With DFT (r2SCAN), we obtain for Te substituting for Br in RbBrCl2 (R-3m) (1 in 12) a lattice constant a of 6.052 Å, a lattice constant c of 11.71 Å, a mean distance from the doped site to its 2 nearest neighbours of 2.565 Å and a change in volume per atom of 0.733 %.

Calculations on tetragonal Sc-Pd-In compound ScPd2In7 (I4/mmm) with DFT (r2SCAN) yield a lattice constant a of 4.555 Å and a lattice constant c of 21.32 Å.

Calculations on C on the N site (site 3 of 5) in triclinic Ga7AlN5As3 (P1) (1 in 10) with DFT (r2SCAN) yield a lattice constant a of 3.441 Å, a lattice constant b of 5.981 Å, a lattice constant c of 12.09 Å, a mean distance from the doped site to its 4 nearest neighbours of 2.023 Å and a change in volume per atom of -0.611 %.

With DFT (r2SCAN), we obtain for Zr5Te4 (I4/m) a lattice constant a of 10.86 Å, a lattice constant c of 3.882 Å, a density of 7.013 g/cm³, a mean distance to the nearest neighbour of 2.952 Å and a shortest distance between two atoms of 2.934 Å. Experimentally, Zr5Te4 (I4/m) has a = 10.766, c = 3.842 Å (293 K, diffraction).

With DFT-PBEsol, we obtain for cubic gadolinium aluminum fluoride GdAlF6 (Fm-3m) a lattice constant a of 8.037 Å, a density of 3.816 g/cm³, a mean distance to the nearest neighbour of 1.862 Å and a mean distance from Gd to its 6 nearest neighbours of 2.206 Å.

Calculations on Y substituting for In (site 1 of 2) in InSb-IV (Cmcm) (1 in 12) with DFT-PBEsol yield a lattice constant a of 5.978 Å, a lattice constant b of 6.283 Å, a lattice constant c of 17.36 Å, a mean distance from the doped site to its 8 nearest neighbours of 3.222 Å and a change in volume per atom of 0.274 %.

With DFT (r2SCAN), we obtain for I on the Se site in rhombohedral yttrium gallium selenide Y2Ga2Se (R-3m) (1 in 7) a lattice constant a of 4.120 Å, a lattice constant c of 23.13 Å, a mean distance from the doped site to its 6 nearest neighbours of 3.125 Å and a change in volume per atom of 1.618 %.

Calculations on Sb substituting for Te in Ge4Se3Te (Pmn21) (1 in 4) with DFT (r2SCAN) yield a lattice constant a of 11.44 Å, a lattice constant b of 5.833 Å, a lattice constant c of 5.910 Å, a mean distance from the doped site to its 6 nearest neighbours of 2.909 Å and a change in volume per atom of -0.653 %.

Calculations on SnGe3 (C2) with DFT (r2SCAN) yield a lattice constant a of 13.17 Å, a lattice constant b of 5.898 Å, a lattice constant c of 8.363 Å, a density of 5.437 g/cm³, a mean distance to the nearest neighbour of 2.511 Å and a β of the conventional cell of 108.3 °.

Calculations on tetragonal potassium lanthanum titanium oxide KLaTi2O6 (P4/mmm) with DFT (r2SCAN) yield a lattice constant a of 3.906 Å and a lattice constant c of 7.840 Å.

With DFT (r2SCAN), we obtain for monoclinic cadmium mercury sulfide Cd2HgS3 (Cc) a lattice constant a of 7.218 Å, a lattice constant b of 12.50 Å and a lattice constant c of 7.224 Å.

Calculations on Ir on the vanadium site in trirutile WV2O6 (1 in 8) with DFT (r2SCAN) yield a lattice constant a of 4.644 Å, a lattice constant c of 8.826 Å, a mean distance from the doped site to its 6 nearest neighbours of 2.025 Å and a change in volume per atom of 0.541 %.

With DFT (r2SCAN), we obtain for Ag substituting for W in WP2 (Cmc21) (25% Ag) a lattice constant a of 3.235 Å, a lattice constant b of 11.38 Å, a lattice constant c of 5.105 Å, a mean distance from the doped site to its 7 nearest neighbours of 2.740 Å and a change in volume per atom of 5.933 %.

Calculations on a thin (100)-oriented layer of Ti-Nb compound Ti7Nb3 (about 13 Å thick (on the ordered crystal's own axes)) with DFT-PBEsol yield a lattice constant a of 4.593 Å, a lattice constant b of 5.625 Å, a mean distance to the nearest neighbour of 2.643 Å and a height between the outermost atoms of 11.37 Å.

Calculations on Co on the Ca site in ilmenite-type calcium stannate (1 in 8) with DFT (r2SCAN) yield a lattice constant a of 5.477 Å, a lattice constant c of 15.17 Å, a mean distance from the doped site to its 6 nearest neighbours of 2.260 Å and a change in volume per atom of -1.796 %.

Calculations on Al on the Ga site in orthorhombic Ti-Nb-Ga compound TiNb6Ga (Amm2) (1 in 4) with DFT (r2SCAN) yield a lattice constant a of 3.369 Å, a lattice constant b of 9.093 Å, a lattice constant c of 9.179 Å, a mean distance from the doped site to its 14 nearest neighbours of 3.041 Å and a change in volume per atom of 0.166 %.

Calculations on Ni on the Cu site in alpha-copper indium diselenide (1 in 8) with DFT (r2SCAN) yield a lattice constant a of 5.803 Å, a lattice constant c of 11.65 Å, a mean distance from the doped site to its 4 nearest neighbours of 2.365 Å and a change in volume per atom of -0.224 %.

With DFT-PBEsol, we obtain for orthorhombic platinum tin selenide PtSnSe (Pca2_1) a lattice constant a of 6.275 Å, a lattice constant b of 6.283 Å, a lattice constant c of 6.252 Å, a density of 10.58 g/cm³, a mean distance to the nearest neighbour of 2.591 Å and a shortest distance between two atoms of 2.570 Å.

Calculations on I on the Te site (4-fold site) in monoclinic palladium telluride Pd3Te4 (C2/m) (1 in 16) with DFT (r2SCAN) yield a lattice constant a of 13.32 Å, a lattice constant b of 4.164 Å, a lattice constant c of 7.042 Å, a mean distance from the doped site to its 4 nearest neighbours of 2.897 Å and a change in volume per atom of 0.959 %.

Calculations on CoAu5 (P4/mmm) with DFT-PBEsol yield a lattice constant a of 2.860 Å, a lattice constant c of 11.72 Å, a density of 18.08 g/cm³, a mean distance to the nearest neighbour of 2.753 Å and a shortest distance between two atoms of 2.647 Å.

Calculations on O on the N site in rhombohedral Zr8C5N3 (R-3m) (1 in 6) with DFT (r2SCAN) yield a lattice constant a of 6.599 Å, a lattice constant c of 16.17 Å, a mean distance from the doped site to its 6 nearest neighbours of 2.382 Å and a change in volume per atom of 0.020 %.

Calculations on Ga on the Au site in cubic gold germanide Au12Ge (Im-3) (1 in 24) with DFT (r2SCAN) yield a lattice constant a of 7.741 Å, a mean distance from the doped site to its 11 nearest neighbours of 2.913 Å and a change in volume per atom of -0.286 %.

Calculations on Cd on the Tl site in rhombohedral Li-Tl compound Li5Tl2 (R-3m) (1 in 8) with DFT (r2SCAN) yield a lattice constant a of 4.671 Å, a lattice constant c of 20.30 Å, a mean distance from the doped site to its 14 nearest neighbours of 3.074 Å and a change in volume per atom of -0.243 %.

Calculations on HfGaAl (P4/nmm) with DFT (r2SCAN) yield a lattice constant a of 3.863 Å, a lattice constant c of 6.962 Å, a density of 8.796 g/cm³, a mean distance to the nearest neighbour of 2.701 Å and a shortest distance between two atoms of 2.697 Å.